Crystal & Symmetry & Case & Method & Remark & Result & expt. \\
\hline
K₂BaSnO₄ & P-1 & - & HSE06@PBE & - & calculated band gap E_g 3.29 eV & - \\
InTaS₂Se₂ & P2₁/c & (0 0 1) surface plane, film thickness 9.5 Å & PBEsol & doubtful: the gap is so narrow that the bands may be crossed or inverted & calculated band gap E_g 0.09 eV & - \\
SnSiGe2 & I-42d & under -3% of biaxial strain in the (001) plane & revPBE+D3(BJ) & - & calculated maximum bandgap in the neighbourhood of the Fermi energy 0.403 eV; calculated HOMO-LUMO gap 0.403 eV & - \\
monoclinic gallium(III) sulfide & Cc & (0 1 0) surface plane, film thickness 9.8 Å & PBE+D3(BJ) & doubtful: it includes the strain energy of another functional's geometry & surface energy 0.63 J/m^2 & - \\
ordered HfS₀.₅SeTe₀.₅ & Pm & atomically thin sheet, 1-layer & rev-vdW-DF2 & doubtful: it includes the strain energy of another functional's geometry & formation energy per atom -1.27 eV atom⁻¹ & - \\
zirconium digermanide & Cmcm & (0 1 0) surface plane, film thickness 14.9 Å & PBEsol & - & mean nearest-neighbour (NN) spacing 2.697 angstrom; height difference between the highest and lowest nuclei in the film 12.89 angstrom; smallest interatomic separation 2.612 angstrom & - \\
ordered Hf₀.₅Zr₀.₅O₂ & Cmmm & (0 1 0) surface plane, film thickness 13.8 Å & WC & - & conduction band minimum below the vacuum level 3.91 eV & - \\
ordered WGe₀.₇₅Si₁.₂₅ & Cm & point defect Hᵢ×, periodic cell with 36 atoms & r2SCAN & - & N(E) within ~0.4 eV of E_F 0.145 states/eV per atom & - \\
Al₂MnCu & P4/mmm & (1 1 0) surface plane, film thickness 4.0 Å & PBEsol & - & electron work function 4.53 eV & - \\
PtSn₄ & C2/c & point defect V_Sn×, periodic cell with 30 atoms & PBEsol & - & N(E) within ~0.4 eV of E_F 0.390 states/eV per atom & - \\
ZnSiAsBi & R3m & - & PET-OMAD-S (machine-learned potential) & without LO-TO splitting & highest optical phonon frequency at Γ 405 cm⁻¹ & - \\
ordered Sn₀.₅Ge₀.₅N & Ima2 & (0 1 0) surface plane, film thickness 3.9 Å & HSE06@PBE & - & conduction band minimum below the vacuum level 3.62 eV & - \\
alpha-cadmium diphosphide & - & - & r2SCAN & - & unit-cell parameter a 9.940 angstrom; unit-cell parameter b 5.432 angstrom; unit-cell parameter c 5.196 angstrom & a = 9.9, b = 5.408, c = 5.171 Å (diffraction, on the paper's own axes) \\
WCr₂P₃ & P-6m2 & (11-20) surface plane, film thickness 9.3 Å & PBEsol & doubtful & mean nearest-neighbour (NN) spacing 2.294 angstrom; height difference between the highest and lowest nuclei in the film 8.187 angstrom; smallest interatomic separation 2.216 angstrom & - \\
WMo₂Si₆ & C222 & point defect V_Si× (next to 2 Mo, 5 Si and 3 W), periodic cell with 36 atoms & r2SCAN & - & average outward breathing displacement of the defect's nearest neighbours -0.054 angstrom; maximum change in position of a host atom 0.175 angstrom & - \\
cadmium chloride & R-3m & atomically thin sheet, 1-layer & r2SCAN+D3(BJ) & doubtful & hole effective mass (harmonic mean over directions) 1.113 mₑ & - \\
Sc3Al2N5 & C2/m & - & SevenNet-0 (machine-learned potential) & - & formation energy per atom -1.60 eV atom⁻¹ & - \\
rhombohedral BiAlO3 & R3c & Hf substituting for Bi, 25% Hf & SCAN & - & calculated maximum bandgap in the neighbourhood of the Fermi energy 3.243 eV; calculated HOMO-LUMO gap 0.000 eV & - \\
Zr₃VO₈ & Immm & (0 0 1) surface plane, film thickness 6.8 Å & PBE & - & mean nearest-neighbour (NN) spacing 1.955 angstrom; height difference between the highest and lowest nuclei in the film 6.091 angstrom; smallest interatomic separation 1.748 angstrom & - \\
ordered AlP₀.₅As₀.₅ & R3m & point defect V_As×, 28-atom supercell under +1.2% (0001) biaxial strain ({111} of the parent cubic lattice), pure-element chemical potentials & MACE-MPA-0 (machine-learned potential) & - & defect formation enthalpy ΔH_f 3.33 eV & - \\
NbSi2 & P3212 & - & PBEsol & doubtful: the average over energy may be far from the value at the Fermi level itself, and can even change the other way & N(E) within ~0.4 eV of E_F 0.328 states/eV per atom & - \\
KScBr₄ & Cmmm & (0 1 0) surface plane, film thickness 5.3 Å & PBE & - & ionization potential 6.55 eV & - \\
Ni3Bi4 & C2/m & - & PBEsol & - & smallest interatomic separation 2.661 angstrom & - \\
Pt₆GaSn & P4/mmm & point defect In_Sn, 1/4 substitution & optB88-vdW & - & N(E) within ~0.4 eV of E_F 0.512 states/eV per atom & - \\